Simulation summary

N2Te3O2 (C2/c)
functional: rMGGAC
calculated E_g: 0.0 eV

trigonal GeNaSb (P3m1)
functional: MS2
calculated E_g: 0.3 eV

tetragonal Al3AuFeMn (I4/mmm)
functional: SCAN+rVV10
calculated E_g: 0.0 eV

orthorhombic O3PtSr (Cmcm)
functional: GW (G0W0 from HSE06)
calculated E_g: 3.3 eV

Ti2Co (I4/mmm)
functional: HISS
calculated E_g: 0.0 eV
experiment: Ti2Co (Fd-3m): band gap = 0 eV (a metal, no gap)

PdSn2 (I4/mcm)
functional: DFT-PBEsol
calculated E_g: 0.0 eV
experiment: PdSn2 (phase not stated): band gap = 0 eV (a metal, no gap)

tetragonal OSTe2Zn4 (P-42m)
functional: hybrid DFT (HSE06)
remark: doubtful
calculated E_g: 0.4 eV

rhombohedral SZn (R-3m)
functional: HSE06+D3(BJ)
calculated E_g: 3.1 eV
experiment: SZn (phase not stated): band gap = 3.54 eV (300 K, direct)